Calculated properties

Ca4Cu3Al (space group Pmm2), neutral Ca vacancy (next to 7 Cu), 32-atom cell, from the pure elements / optB88-vdW / defect formation energy: 1.91 eV
AlB2-type ScB2, P_B center, sublattice concentration 1/16 / SOGGA11 / substitution energy: -0.30 eV
α-quartz GeO2 (space group P3121), Bi substituting for Ge, 1 in 9 / DFT-HSE06 / theoretical widest gap near the Fermi level: 2.278 eV / theoretical gap between filled and empty levels: 1.351 eV / net spin moment of the cell: 1 μB / largest spin moment on one atom: 0.247 μB [lab value: undoped GeO2 (hexagonal, quartz type, P3121): band gap = 6.6 eV]
IrPd2Sn4(11-20) slab (space group R-3m), slab thickness = 10.5 Å / DFT-HSE06 / density of states within about 0.2 eV of the Fermi level: 0.358 states/eV per atom
Sn3Ge5Se3Te5 (space group Pm), neutral Se_Sn center (site 2 of 3), pure-element reservoirs, 32-atom supercell / DFT-PBEsol / defect formation energy: 0.96 eV
Na2Cu2ZrS4(010) slab (space group C2/m), slab thickness = 7.4 Å / SCAN+rVV10 / electron affinity: 3.35 eV
Ba4Pd8As4BiSb3 (space group Amm2) / DFT-PBEsol (remark: doubtful: it relaxed to a cell whose proportions differ from the given one's by over 8%) / volume: 22.4 Å³ per atom
Tm, (001) thin film, around 8 angstroms thick, outermost thulium swapped out for yttrium / PBEsol+U (remark: doubtful) / net moment: 0.34 μB per atom
KNaRu2O6(001) slab (space group C2/c), slab thickness = 3.4 Å / DFT-r2SCAN (remark: not the ground state) / net moment: 0.20 μB per atom
TiNb2Ru3 (space group P-3m1) / vdW-DF3-opt2 / density of states within about 0.2 eV of the Fermi level: 1.358 states/eV per atom
Ti5Si3 (space group P63/mcm), Co substituting for Si, 1 in 12 / DFT (LDA) (remark: doubtful: it includes the strain energy of another functional's geometry) / substitution energy: 2.06 eV
scheelite-type ScVO4 (space group I41/a), Bi substituting for Sc, 1 in 8 / DFT-r2SCAN / theoretical widest gap near the Fermi level: 2.240 eV / theoretical gap between filled and empty levels: 2.240 eV [lab value: undoped ScVO4 (I41/amd): optical gap = 3.49 eV (77 K, lowest band of the luminescence excitation spectrum)]
Hf2NiSi3 (space group Fmmm), Ge_Si center (site 1 of 2), sublattice concentration 1/18 / r2SCAN+SOC / density of states within about 0.4 eV of the Fermi level: 0.238 states/eV per atom
V2Cr2GaSe8(110) slab (space group Imm2), slab thickness = 5.0 Å / DFT-PBEsol / net moment: 0.39 μB per atom
Ru3IrS8 (space group R-3) / DFT-HSE06 (remark: doubtful: it includes the strain energy of another functional's geometry) / energy of mixing from IrS2 and RuS2 in the Pa-3 structure: 15.62 meV/atom
Ag2CuSnTe4 (space group I-42m), neutral H_i center, pure-element reservoirs, 32-atom supercell / BEEF-vdW (remark: doubtful: it includes the strain energy of another functional's geometry) / defect formation energy: 0.77 eV
LaOsGe3 (space group I4mm), (100) surface, 13.2 Å film / WC / density of states within about 0.2 eV of the Fermi level: 0.441 states/eV per atom
Sr2Pt4GaAl3 (space group C222), K_Sr center, sublattice concentration 1/6 / DFT-PBEsol / substitution energy: 1.89 eV
Ca2HgI4 (space group R-3m) / DFT (LDA) / volume: 37.2 Å³ per atom
NaH2I (space group P21/m), Te substituting for I, 1 in 8 / DFT (LDA) / net spin moment of the cell: 1 μB / largest spin moment on one atom: 0.330 μB
BiAsS3 (space group Pnma) / DFT-PBEsol (remark: doubtful: it relaxed to a cell whose proportions differ from the given one's by over 8%) / volume: 22.6 Å³ per atom
cubic CaZrF6(001) slab, slab thickness = 12.8 Å / DFT (LDA) / theoretical smallest direct gap: 6.473 eV
V8Ga2C3N3 (space group P-3m1) / DFT (LDA) / density of states within about 0.4 eV of the Fermi level: 0.618 states/eV per atom
triclinic CaGe2O5, W_Ca center, sublattice concentration 1/4 / DFT-PBEsol (remark: doubtful: the moment doesn't fit the electron count, so bands are partly filled on this k-mesh) / net spin moment of the cell: 2.944 μB / largest spin moment on one atom: 1.450 μB